| formula | space group | system | theory | remark | result | experimental value |
|---|---|---|---|---|---|---|
| Tl2Ba5F12 | #166 | - | HSE06 | - | calculated least direct gap 4.26 eV | - |
| NiPtGeSi(011) surface | #11 | spin polarization neglected | r²SCAN | - | work function 4.74 eV | - |
| Pb2WO5 | C2/m | - | r²SCAN | without LO-TO splitting | highest zone-center phonon 946 cm-1 | highest zone-centre phonon = 923 cm⁻¹ (powder, Raman and infrared spectroscopy) |
| Ga32As31(110) surface | #215 | - | r²SCAN | - | adsorption energy of whole H2 in r2SCAN -0.05 eV | - |
| ordered CsGa0.4Al0.6Te2 | #140 | - | r²SCAN+rVV10 | - | density 4.91 g/cm³; energy above competing phases 26 meV/atom; cohesive energy 3.24 eV/atom | - |
| BiO(NO3) | #11 | - | optB86b-vdW | - | formation energy -0.80 eV/atom | - |
| Ti2CuGa5 | #123 | - | r²SCAN | - | formation energy -0.41 eV/atom | - |
| MgZr4O9 | #82 | ion: Cu, by: interstitial, directions: 1 | a search for hops corrected in HSE06 (with a learned potential, which alone relaxed some or all structures) | - | migration barrier for interstitial Cu along the easiest path, by HSE06 1.29 eV | - |
| Na2Ti4Nb4VN11 | R-3m | - | r²SCAN | - | bulk modulus 219 GPa | - |
| Ni2TaSi(10-16) surface | #194 | spin polarization neglected | PBEsol | - | surface energy 2.88 J/m2 | - |
| La2Rh4Pb3(111) surface | #64 | - | r²SCAN+rVV10 | - | surface energy 1.13 J/m2 | - |
| NbCoP | Pnma | - | r²SCAN | - | largest atomic moment 0.74 μB; magnetisation 0.23 T; size of the spin polarisation at Fermi level 17 %; lead of parallel spins over the best other order 19 meV per magnetic atom | - |
| Cu5InSi2Se8(131) surface | #5 | - | r²SCAN | may be polar | surface energy 0.37 J/m2 | - |
| AgScHfSe4 | #91 | - | HSE06 | - | volume 25.3 Å³/atom | - |
| HfAuIn | F-43m | carriers: electrons | HSE06 | - | least vertical distance from the electrons' band to the next, near its edge, in HSE06, up to 5 eV 1.56 eV | - |
| YNi4Ge | P6222 | (10-10) surface | RPBE | on the Y3Ni2Ge side of (10−10), nearest to Ni | barrier to splitting gaseous N2 in RPBE 0.31 eV; barrier to splitting adsorbed N2 in RPBE 1.44 eV; transition-state energy for splitting N2 in RPBE 0.31 eV; energy of N2's fragments side by side in RPBE -0.44 eV | - |